Simulation summary

Formula; Symmetry; Case; measured; Functional; Result
Sc4ZrN4; I4/m; -; -; isotropic Eliashberg theory in r²SCAN; isotropic Eliashberg T_c 0.0 K
CoNiScSi3 (114) surface; I4/mmm, #139; no spin; -; DFT-r2SCAN; electron work function 4.54 eV
PbCl2-type barium bromochloride; -; -; -; a thermal average over PBEsol's bands (fitted to HSE06's); n-type conductivity effective mass from HSE06 bands 0.824 m0
GeS3Y4; Pm-3m, #221; -; -; DFT-r2SCAN; net spin moment 0.00 μB per atom
C3Ti2V2; C2/m, #12; -; -; DFT-r2SCAN; calculated band gap E_g 0.00 eV
CHfNZr; R3m, #160; -; -; DFT-r2SCAN; phonon-limited electrical resistivity at room temperature in the lowest-resistivity direction 11.64 uOhm cm
wurtzite-stannite Cu2MnS4Si; -; -; -; DFT-r2SCAN; heat of formation -0.72 eV per atom
ilmenite-type silver bismuthate; -; -; -; DFT-r2SCAN; "visible light transmittance of a film 10 nm thick 61 %; Q_LSP (−ε′/ε″) at 633 nm 0.00; 633 nm reflectivity 25 %; difference in reflectivity between polarization directions at a wavelength of 633 nm 4 points; imaginary part of the interband dielectric function averaged over 800–2500 nm 5.4; spectrally averaged (700–1350 nm) volume-normalised absorption of a small nanosphere in water 6.01 μm² per μm³"
Li2S4W; P-42m, #111; -; -; PBEsol, with HSE06's band energies; "acoustic-phonon resistivity share ρ_ac/ρ for electrons (nearest 5%) 15 %; τ_m (electrons) 26 fs; μ_e (best axis, full e–ph matrix elements) 40 cm²/(V s); absolute value of the Seebeck coefficient S at n = 10¹⁸ cm⁻³ (n-type, same model) 470 μV K⁻¹; electron density-of-states effective mass (HSE06) 1.29 m0; electron mobility perpendicular to the c axis 33 cm²/(V s)"
SnTe4Zr; Cmc2_1, #36; -; -; HSE06 with spin-orbit coupling where it matters, over all directions; m_e* 0.48 m0
ilmenite-type LiNbO3; R-3; -; LiNbO3 (R3c): formation enthalpy -1338 kJ/mol, or -2.774 eV/atom; HSE06+D3; heat of formation -2.63 eV per atom
O8Ti3Zn2; P6_3mc, #186; -; -; G₀W₀@r²SCAN; offset of the lowest direct bandgap above the fundamental bandgap in one-shot GW before excitonic corrections 0.08 eV
BBa3O12P3; Ibca, #73; gap: HSE06, wavelength: 589, thickness: 500; -; an independent-particle absorption spectrum (r²SCAN, shifted to HSE06's gap); "calculated absorption onset relative to the band gap 0.71 eV; 589 nm refractive index 1.64; birefringence (λ = 589 nm) 0.022"
WS2; P63/mmc; -; -; DD-RSH-CAM with spin-orbit coupling; calculated difference between the lowest direct and fundamental band gaps (E_dir − E_g) in DD-RSH-CAM 0.97 eV
O'-form diphosphorus pentoxide; -; -; P2O5 (amorphous): optical gap 8.6 eV (UV absorption edge); DD-r²SCANH; calculated band gap E_g 10.02 eV
AlCu2Y; Fm-3m, #225; -; -; DFT-r2SCAN; "r2SCAN resistivity of a square wire of width 8 nm at room temperature, including any spin-orbit correction 39.8 uOhm cm; electron Drude lifetime τ_D at room temperature from r2SCAN, with spin–orbit correction if any 7.1 fs; ρ_ph(77 K) from Ziman's resistivity formula 5.78 uOhm cm; plasma energy ħω_p calculated with r2SCAN, including any SOC shift 4.98 eV; phonon-limited TCR at room temperature (r2SCAN, including any SOC correction) 0.348 % per K; r2SCAN electrical resistivity anisotropy ratio (max/min, including any SOC correction) 1.00"
Sc3As2S; Immm; -; -; r²SCAN with the coupling to phonons; r2SCAN electronic specific heat coefficient γ, including any spin-orbit correction 4.88 mJ/(mol K²)
Cu2RhZr (116) surface; I4/mmm, #139; -; -; r²SCAN+rVV10; electron work function 4.11 eV
CoGa3Nb2; P6_3/mmc, #194; -; -; r²SCAN, from the Fermi surface; mean plasma frequency 2.06 eV
HKO8P2V; Pc, #7; -; -; r²SCAN+U; "phonon mean free path at 50% cumulative lattice thermal conductivity at room temperature (BTE, r2SCAN+U) 3.8 nm; relative weight of four-phonon processes in the scattering of heat-conducting phonons at room temperature (r2SCAN+U Boltzmann transport) 26.0 %"
Ge2Si2Sm3; Immm, #71; -; -; DFT-r2SCAN; "ratio of the two largest principal plasma energies (smaller/larger) 0.70; solar absorption efficiency of a flat surface 47 %; visible light transmittance of a film 10 nm thick 29 %; Q_LSP (−ε′/ε″) at 800 nm 0.00; 800 nm reflectivity 55 %; difference in reflectivity between polarization directions at a wavelength of 800 nm 2 points"
Sc5Pd2Al3; Cmcm; -; -; DFT-r2SCAN; heat of formation -0.54 eV per atom
pyrite-type MgSe2; Pa-3, #205; -; -; G₀W₀@r²SCAN; calculated E_g^dir (G0W0, no excitonic effects) 3.41 eV
Gd3ScO6; R-3; -; -; DFT-r2SCAN; volume 14.7 A^3/atom
zircon-type scandium orthophosphate; I4_1/amd, #141; -; optical gap 7.5 eV (powder, exciton peak in VUV luminescence excitation spectrum); r²SCAN+rVV10; calculated band gap E_g 5.24 eV
D019 GaTi3; -; -; -; r²SCAN, from the optical spectrum; free-carrier plasma energy 2.47 eV
AgIn5Te8; P-42m, #111; -; AgIn5Te8 (alloy, I-42m): band gap 0.99 eV (UV-vis absorption); DFT-r2SCAN; calculated E_g^dir 0.74 eV
Ta3Cr8Al; P3m1; (11-20) surface, no spin; -; DFT-r2SCAN; surface formation energy 3.31 J m⁻²
Cd2O3Zn; Imm2, #44; -; -; DFT-r2SCAN; heat of formation -1.31 eV per atom
Zr3InN; Cmcm; -; -; DFT-r2SCAN; "product λ⟨ω²⟩ of EPC constant and mean square phonon frequency in r2SCAN, with any SOC correction 225 meV²; ω_ln 19.0 meV"
PdTiZr (113) surface; Amm2, #38; -; -; DFT-r2SCAN; surface formation energy 1.82 J m⁻²
Pb2Ti3O8; P21/m; -; -; r²SCANh; calculated band gap E_g 3.63 eV